Simulation summary

C2Cl3N (P21/c) (at 1.5 GPa) was studied in r2SCAN+D3(BJ), where its mass density equals 2.149 g/cm3, its ⟨d_NN⟩ equals 1.513 Å and its average Cl-site bond length (first coordination sphere) equals 1.773 Å.
Within r2SCAN+rVV10, trigonal HfW4Se10 (No. 164) is found to have a mass density of 8.755 g/cm3, a ⟨d_NN⟩ of 2.568 Å, a cell parameter a of 3.434 Å, a c lattice constant of 31.64 Å and an average W-site bond length (6 nearest neighbors) of 2.559 Å.
Within r²SCAN, monoclinic Au8Bi2Sb (No. 12) is found to have a mass density of 14.99 g/cm3, a ⟨d_NN⟩ of 2.825 Å, a lattice constant b of 13.55 Å, a c lattice constant of 5.832 Å, a conventional-cell β of 130.4 ° and an average Bi-site bond length (10 nearest neighbors) of 3.088 Å.
Within r²SCAN, double perovskite Sr2AlTaO6 (+1% uniaxial strain along [110]) is found to have a mass density of 6.685 g/cm3, a ⟨d_NN⟩ of 2.089 Å, a minimum distance from Sr to its nearest neighbors of 2.752 Å, a longest Sr–X distance (X = first-shell neighbor) of 2.784 Å and a mean transverse strain ε_trans of -0.227 %.
Within HSE, monoclinic BeZnSe2 (No. 9) is found to have a mass density of 4.851 g/cm3, a ⟨d_NN⟩ of 2.285 Å, a cell parameter a of 13.25 Å, a lattice constant b of 7.691 Å, a c lattice constant of 6.612 Å and a conventional-cell β of 109.2 °.
V6CuTeSe (P-6) was studied in r²SCAN, where its mass density equals 7.269 g/cm3, its ⟨d_NN⟩ equals 2.458 Å, its cell parameter a equals 6.714 Å, its c lattice constant equals 3.369 Å and its average V-site bond length (first coordination sphere) equals 2.768 Å.
VCo7 (P-6m2) was studied in GGA-PBEsol (remark: doubtful), where its mass density equals 9.202 g/cm3, its ⟨d_NN⟩ equals 2.434 Å, its cell parameter a equals 4.941 Å, its c lattice constant equals 3.956 Å and its average V-site bond length (12 nearest neighbors) equals 2.462 Å.
monoclinic MgBi2O4 (No. 12) was studied in HSE, where its mass density equals 8.199 g/cm3, its ⟨d_NN⟩ equals 2.142 Å, its cell parameter a equals 11.64 Å, its lattice constant b equals 3.266 Å, its c lattice constant equals 6.553 Å and its conventional-cell β equals 124.6 °.
Measurements on U3O8 (P-31m) find a = 6.815, c = 4.136 Å (diffraction). Measurements on U3O8 (phase not stated) find a density of 8.38 g/cm³ (298 K, orthorhombic). Within GGA-PBEsol, trigonal U3O8 (No. 162) is found to have a mass density of 9.541 g/cm3, a ⟨d_NN⟩ of 2.118 Å, a cell parameter a of 6.401 Å, a c lattice constant of 4.131 Å and a min. NN distance for U of 2.065 Å.
In the lab, SiO2 (phase not stated) shows a density of 2.65 g/cm³ (crystalline). SiO2 (I41/amd) (started as anatase) was studied in r²SCAN, where its mass density equals 3.898 g/cm3, its ⟨d_NN⟩ equals 1.757 Å, its cell parameter a equals 3.490 Å, its c lattice constant equals 8.406 Å and its min. NN distance for Si equals 1.757 Å.
Within r²SCAN, monoclinic MgAgScSe3 (No. 8) is found to have a mass density of 4.207 g/cm3, a ⟨d_NN⟩ of 2.565 Å, a cell parameter a of 13.99 Å, a lattice constant b of 4.300 Å, a c lattice constant of 6.007 Å and a conventional-cell β of 115.2 °.
Within r²SCAN, tetragonal FeCo4Sn5 (No. 123) (remark: doubtful: two programs disagree under PBEsol) is found to have a mass density of 9.561 g/cm3.
Experimentally, Sb2VO5 (stibivanite-2M, C2/c) has a density of 5.26 g/cm³ (calculated from X-ray cell). stibivanite (Sb2VO5) (No. 15) (spins alternating (001) planes) was studied in r²SCAN, where its mass density equals 5.240 g/cm3 and its ⟨d_NN⟩ equals 1.896 Å.
Measurements on LiYO2 (I41/amd) find a = 4.44, c = 10.35 Å (tetragonal, α-LiFeO2 type, X-ray diffraction). Measurements on LiYO2 (phase not stated) find a density of 4.12 g/cm³. tetragonal LiYO2 was studied in r²SCAN, where its mass density equals 4.172 g/cm3, its ⟨d_NN⟩ equals 2.232 Å, its cell parameter a equals 4.427 Å, its c lattice constant equals 10.38 Å and its average Y-site bond length (6 nearest neighbors) equals 2.258 Å.
tetragonal CoInGe (No. 129) was studied in GGA-PBEsol, where its mass density equals 8.420 g/cm3, its ⟨d_NN⟩ equals 2.523 Å, its cell parameter a equals 4.081 Å, its c lattice constant equals 5.834 Å and its average In-site bond length (10 nearest neighbors) equals 2.844 Å.
Within r²SCAN, B4SbAs3 (P-43m) is found to have a mass density of 5.470 g/cm3, a ⟨d_NN⟩ of 2.113 Å, a cell parameter a of 4.909 Å and an average Sb-site bond length (4 nearest neighbors) of 2.209 Å.
Experimentally, Na4HgP2 (R-3m) has a = 5.008 Å (single crystal, single-crystal X-ray diffraction). rhombohedral Na4HgP2 (No. 166) was studied in r²SCAN, where its mass density equals 3.234 g/cm3, its ⟨d_NN⟩ equals 2.688 Å, its cell parameter a equals 4.970 Å, its c lattice constant equals 25.52 Å and its average Hg-site bond length (2 nearest neighbors) equals 2.392 Å.
Within r²SCAN, monoclinic Mg2Al2CdS6 (No. 12) is found to have a mass density of 3.325 g/cm3, a ⟨d_NN⟩ of 2.448 Å, a cell parameter a of 6.166 Å, a lattice constant b of 11.09 Å, a c lattice constant of 6.295 Å and a conventional-cell β of 109.0 °.
tetragonal TiVSi (No. 129) was studied in r²SCAN, where its mass density equals 4.892 g/cm3, its ⟨d_NN⟩ equals 2.536 Å, its cell parameter a equals 3.523 Å, its c lattice constant equals 6.942 Å and its average V-site bond length (8 nearest neighbors) equals 2.511 Å.
Within GGA-PBEsol, rhombohedral Nb2Co3Sn2 (No. 160) is found to have a mass density of 9.246 g/cm3, a ⟨d_NN⟩ of 2.569 Å, a cell parameter a of 4.246 Å, a c lattice constant of 20.71 Å and an average Nb-site bond length (first coordination sphere) of 2.723 Å.
Within r²SCAN, trigonal BaSrTe2O8 (No. 164) is found to have a mass density of 4.094 g/cm3, a ⟨d_NN⟩ of 1.955 Å, a cell parameter a of 5.985 Å, a c lattice constant of 7.952 Å and an average Te-site bond length (4 nearest neighbors) of 1.818 Å.
monoclinic NaLa2TlSe3S (No. 12) (C2/m order with 50% unlike pairs) was studied in HSE, where its mass density equals 5.313 g/cm3, its ⟨d_NN⟩ equals 3.015 Å, its cell parameter a equals 15.10 Å, its lattice constant b equals 8.728 Å, its c lattice constant equals 8.971 Å and its conventional-cell β equals 125.0 °.
rhombohedral Hf3Zr2O10 (No. 166) was studied in r²SCAN, where its mass density equals 9.019 g/cm3, its ⟨d_NN⟩ equals 2.179 Å, its cell parameter a equals 3.576 Å, its c lattice constant equals 43.79 Å and its average Zr-site bond length (8 nearest neighbors) equals 2.200 Å.
orthorhombic Cu3Ga2Sn (No. 38) was studied in r²SCAN, where its mass density equals 8.030 g/cm3, its ⟨d_NN⟩ equals 2.602 Å, its cell parameter a equals 3.933 Å, its lattice constant b equals 3.939 Å, its c lattice constant equals 11.98 Å and its average Ga-site bond length (13 nearest neighbors) equals 2.904 Å.